Simulation summary

formula & space group & case & method & theoretical E$_{gap}$ [eV] & experiment \\
\hline
Nb3MoC2N2 & P3m1 & - & HSE06 hybrid DFT & 0.0 & - \\
SrSnTi2O6 & R3 & - & GW (G0W0 from HSE06) & 4.1 & - \\
Cu2SiSe2S & Cmc21 & - & HSE06 hybrid DFT & 2.0 & - \\
SrCa$_{7}$Ni$_{4}$ & P1 & - & HSE12s & 0.0 & - \\
Ag$_{2}$ZnSiSTe$_{3}$ & Cm & - & revPBE0 & 1.6 & - \\
hexagonal diamond silicon & - & -3.6% (11$\bar{2}$0) biaxial strain & mBJ & 0.2 & unstrained Si (4-layer polytype, P63/mmc): band gap 1.2 eV (optical transmission) \\
Ti$_{2}$MnIn & P4/mmm & pressure: 8 GPa & r2SCAN meta-GGA & 0.0 & - \\
LaAlP$_{2}$O$_{6}$ & R$\bar{3}$m & - & HSE06 hybrid DFT & 4.3 & - \\